{"compound": "ScHSSe", "space_group": "Cmc21, no. 36", "system": "+3% equibiaxial strain in (010)", "method": "rev-vdW-DF2", "remark": "doubtful", "hole effective mass (harmonic mean over directions) [m0]": 0.656}
{"compound": "Mg2SeTe", "space_group": "Pmc21", "system": "Pm order with 67% unlike pairs", "method": "DFT-r2SCAN", "remark": "doubtful: a label or description may not fit the structure that was computed", "calculated band gap [eV]": 2.86}
{"compound": "YUO4", "space_group": "P4/mmm", "system": "+1.6% biaxial strain in the (001) plane", "method": "DFT-HSE06", "remark": "doubtful", "density of electronic states g(E) within roughly 0.2 eV on either side of the Fermi level [states/eV per atom]": 0.118, "spin polarisation of the electronic states near the Fermi level [%]": 100}
{"compound": "ScOF (scandium oxyfluoride)", "space_group": "R-3m, no. 166", "method": "DFT-PBEsol", "mean atomic volume [Å^3/atom]": 10.7, "measured": "ScOF (P21/c): volume = 11.46 Å³/atom (diffraction)"}
{"compound": "TiZr2S5Se", "space_group": "Cm", "system": "-1.5% biaxial strain in the (001) plane", "method": "r2SCAN+D3(BJ)", "longest center-to-vertex distance in the S coordination polyhedron [Å]": 2.574, "ε⊥ (normal to the (001) plane) [%]": 1.017}
{"compound": "H4MnAs3NS6", "space_group": "R3", "system": "+2.25% biaxial strain in the (0001) plane, other dimensions held", "method": "DFT-r2SCAN", "conduction-band effective mass [m0]": 1.17}
{"compound": "C7H5Br2NO2", "space_group": "P-1, no. 2", "system": "-1% strain applied along the [010] axis", "method": "r2SCAN+rVV10", "mean atomic volume [Å^3/atom]": 11.8, "measured": "unstrained C7H5Br2NO2 (P-1): volume = 12.35 Å³/atom (293 K, diffraction)"}
{"compound": "ordered Si0.5Ge2.5N4", "space_group": "Pm, no. 6", "system": "+5.4% shear, axes [001] and [010]", "method": "GW (G₀W₀@r2SCAN)", "calculated direct band gap [eV]": 4.589}
{"compound": "Ta3WTi2C6", "space_group": "P-3m1, no. 164", "system": "-0.5% strain applied along the [11-20] axis", "method": "vdW-DF3-opt1", "density of electronic states g(E) within roughly 0.4 eV on either side of the Fermi level [states/eV per atom]": 0.330, "ΔE vs. the undeformed cell [meV atom⁻¹]": 0.408, "longitudinal stress in uniaxial tension (+) or compression (−) [GPa]": -2.503}
{"compound": "MnRu3Ga4", "space_group": "P4/mmm, no. 123", "method": "DFT-HSE06", "remark": "doubtful", "stiffness matrix element C44 [GPa]": 70.86, "VRH Poisson's ratio": 0.295, "longitudinal sound speed in the polycrystalline material [km/s]": 5.309, "transverse elastic wave velocity in the polycrystal [km/s]": 2.864, "Debye temperature from elastic wave velocities [K]": 394.5}
{"compound": "LiScZrCoCu2Al3", "space_group": "Pm, no. 6", "method": "DFT-r2SCAN", "Debye temperature from elastic wave velocities [K]": 393.6}
{"compound": "Sr3MnN3", "space_group": "P63/m, no. 176", "system": "FM", "method": "DFT-r2SCAN", "mean atomic volume [Å^3/atom]": 19.2}
{"compound": "HgBiP", "space_group": "R3m, no. 160", "method": "DFT-HSE06", "remark": "doubtful: it relaxed to a cell whose proportions differ from the given one's by over 8%", "stiffness matrix element C44 [GPa]": 2.89, "VRH Poisson's ratio": 0.282, "longitudinal sound speed in the polycrystalline material [km/s]": 1.800, "transverse elastic wave velocity in the polycrystal [km/s]": 0.992, "Debye temperature from elastic wave velocities [K]": 103.9}
{"compound": "Li5PS4Cl2", "space_group": "Amm2, no. 38", "system": "-3% strain applied along the [010] axis", "method": "HSE06@PBE", "calculated direct band gap [eV]": 3.761}
{"compound": "Ni2GaS3", "space_group": "Cc", "method": "DFT-r2SCAN", "lattice parameter along the a axis [Å]": 6.334, "unit-cell parameter b [Å]": 10.88, "c-axis length [Å]": 6.264, "ρ [g/cm³]": 4.629, "mean NN distance [Å]": 2.198, "conventional unit cell angle β [°]": 109.7}
{"compound": "CoPt5Zn4", "space_group": "P4/mmm", "system": "-0.5% biaxial strain in the (001) plane", "method": "PBEsol+DMFT", "calculated band gap [eV]": 0.00}